Computed values

## MgNi2Ga (Fm-3m)
r2SCAN results
Mg–Ni nearest-neighbor distance: 2.53 Å
Ni–Ga nearest-neighbor distance: 2.53 Å

## ZnRhSnS$_4$ (Imma, orthorhombic)
r2SCAN results
total magnetic moment per atom: 0.0 μB/atom

## TaIrAu (Imm2, orthorhombic)
r2SCAN results
Re ε$_r$ at 633 nm wavelength: 17
imaginary part of the dielectric constant at a wavelength of 633 nm: 17

## YAuTe2 (P-421m)
r²SCAN+rVV10 results
energy offset between the first and second valence bands: 0.00 eV

## Pd$_2$NiGa (Fmmm, orthorhombic)
r2SCAN results
mean Bader basin volume V$_{Bader}$ of Pd: 15.7 Å³
mean Bader basin volume V$_{Bader}$ of Ni: 11.3 Å³
mean Bader basin volume V$_{Bader}$ of Ga: 11.3 Å³

## ScRhIn2 (I4/mmm)
r2SCAN results
mean Bader basin volume V$_{Bader}$ of Sc: 11.5 Å³
mean Bader basin volume V$_{Bader}$ of Rh: 20.7 Å³
mean Bader basin volume V$_{Bader}$ of In: 23.2 Å³

## ordered In$_{0.5}$Ga$_{0.5}$F$_2$ (C2/m, monoclinic)
r2SCAN results
average QTAIM charge of In: 0.94 e
average QTAIM charge of Ga: 2.22 e
average QTAIM charge of F: -0.79 e

## Y2RhPd (Pmc21)
r2SCAN results
formation energy from the elements: -0.9 eV atom⁻¹

## GaC$_4$N$_2$H$_4$I$_3$ (P$\bar{1}$, triclinic)
r²SCAN with spin–orbit coupling results
valence-band spin-splitting energy: 0.00 meV
valence-band spin-splitting constant: 0.00 eV Å
conduction band spin-splitting energy: 0.00 meV
SOC-induced spin-splitting parameter α (conduction band): 0.00 eV Å

## ZrBr$_2$Cl$_2$ (P2/c, monoclinic)
r²SCAN+rVV10 results
m$_e$*: 4.20 m0

## CoPdSi$_4$ (R$\bar{3}$m, rhombohedral)
r2SCAN results
modulus of rigidity (G): 50.5 GPa
Young modulus: 137 GPa
Poisson's ratio: 0.36
mass density: 5.48 g/cc
inverse volume compressibility: 165 GPa
universal anisotropy: 1.4

## Mg3IrPd2In3 (P-62m)
r2SCAN results
Ir–In nearest-neighbor distance: 2.73 Å
Pd–In nearest-neighbor distance: 2.76 Å
Mg–Pd nearest-neighbor distance: 2.89 Å

## LuCuB$_5$O$_{10}$ (Ibam, orthorhombic)
r2SCAN results
mean atomic volume: 10 Å³ per atom
experiment: LuCuB5O10 (Iba2): volume = 9.70 Å³/atom (diffraction)

## Zr$_4$ON$_3$ (Cmmm, orthorhombic)
r2SCAN results
interband contribution to ε$_2$ at 3 eV: 3.4
interband contribution to ε$_2$ at 5 eV: 2.0

## Na$_4$PbO$_4$ (P$\bar{1}$, triclinic)
HSE06 results
calculated bandgap energy: 2.8 eV

## Rb$_2$KPu$_3$O$_{12}$ (R$\bar{3}$m, rhombohedral)
r²SCAN+U results
Pu–O nearest-neighbor distance: 1.79 Å
Rb–O nearest-neighbor distance: 2.90 Å
K–O nearest-neighbor distance: 2.94 Å